{"formula": "ZrTiN2", "sg": "P3m1", "case": "neutral N vacancy, 36-atom cell", "xc": "r2SCAN meta-GGA", "electronic density of states near the Fermi level (within about 0.4 eV) [states/eV per atom]": 0.326}
{"formula": "Al₂GeI₂", "case": "arsenic dopant on a germanium site (As_Ge) in a sheet, site fraction 1/7", "xc": "DFT-LDA", "electronic density of states near the Fermi level (within about 0.4 eV) [states/eV per atom]": 0.225}
{"formula": "Zn₃Mg₂O₅", "sg": "R3m", "case": "chlorine dopant on an oxygen site (Cl_O) (site 2 of 5), site fraction 1/15", "xc": "DFT (PBE)", "theoretical largest spacing between adjacent energy levels near the Fermi level [eV]": 1.157, "theoretical energy gap between occupied and unoccupied states [eV]": 0.000, "expt.": "Zn0.6Mg0.4O (alloy, wurtzite, P63mc): optical gap = 4.35 eV (film, 298 K, direct-gap plot, excitonic edge, barrier layer, optical transmittance)"}
{"formula": "hexagonal-diamond Ge", "xc": "DFT (PBE)", "mean atomic volume [Å3/atom]": 23.9, "expt.": "Ge (Fd-3m): volume = 22.63 Å³/atom (298 K, diffraction)"}
{"formula": "Sm", "sg": "R3̄m", "xc": "DFT (PBE)", "mean atomic volume [Å3/atom]": 38.4, "expt.": "volume = 33.12 Å³/atom (diffraction)"}
{"formula": "SnGa₂Cd₃O₈", "sg": "Cm", "xc": "revTPSS", "theoretical VBM–CBM gap [eV]": 0.41}
{"formula": "Sb₂S₂BrI", "sg": "Pmn2₁", "xc": "PET-OMat-S+D3(BJ) (machine-learned potential)", "enthalpy of formation [eV atom⁻¹]": -0.60}
{"formula": "HfTiO4", "sg": "P2/c", "case": "(001) surface, 10.3 Å film", "xc": "DFT (PBE)", "surface energy γ [J m-2]": 1.04}
{"formula": "SiGe", "sg": "P1", "case": "magnesium dopant on a silicon site (Mg_Si) (site 3 of 6), site fraction 1/12", "xc": "PET-OMAD-S (machine-learned potential)", "ΔE_sub [eV]": 1.73}
{"formula": "Ge₂WCrTe₆", "sg": "R3", "xc": "vdW-DF-cx", "electronic density of states near the Fermi level (within about 0.2 eV) [states/eV per atom]": 0.752, "degree of spin polarisation around EF [%]": 4.16, "maximum atom-resolved spin moment [μ_B]": 3.250}
{"formula": "In₃P₂As", "sg": "P3m1", "xc": "r2SCAN meta-GGA", "cell parameter a [Å]": 4.223, "length of lattice vector c [Å]": 10.35, "density [g/cc]": 5.000, "average nearest-neighbor distance [Å]": 2.571, "minimum nearest-neighbour distance [Å]": 2.558}
{"formula": "(110) AlInN₂ surface", "sg": "I4̄2d", "case": "6.6 Å thick film", "xc": "DFT (PBEsol)", "conduction band minimum below the vacuum level [eV]": 4.32}